Simulation summary

r2SCAN+U gives rhombohedral Cl<sub>6</sub>CrMo in #146 an enthalpy of formation of -1.30 eV per atom.
PBE gives trigonal Be<sub>2</sub>I<sub>5</sub>Tl in #157 an enthalpy of formation of -0.57 eV per atom.
PBE predicts that tetragonal Cs<sub>5</sub>GdS<sub>4</sub> in #115 has an enthalpy of formation of -1.31 eV per atom.
PBE predicts that Pt4CuAl3 in Pbam has a modulus of rigidity of 37 GPa and a Young's modulus E of 103 GPa.
HSE06 predicts that triclinic Li<sub>2</sub>LuO<sub>4</sub>Y in #2 has an atomic volume of 10.7 A^3/atom.
GW (G0W0 from r2SCAN) gives wolframite-type gallium orthoniobate a theoretical energy gap of 4.92 eV.
r2SCAN predicts that cubic CsF<sub>6</sub>TiV in #216 has a maximum atomic magnetic moment μ<sub>max</sub> of 2.26 Bohr magnetons and a magnetic polarization J of 0.00 T.
When AsS2Tl (P21/c) is measured, the volume is 25.86 Å³/atom (diffraction). r2SCAN+rVV10 gives triclinic AsS<sub>2</sub>Tl in #1 (spin-unpolarized) an atomic volume of 26.0 A^3/atom.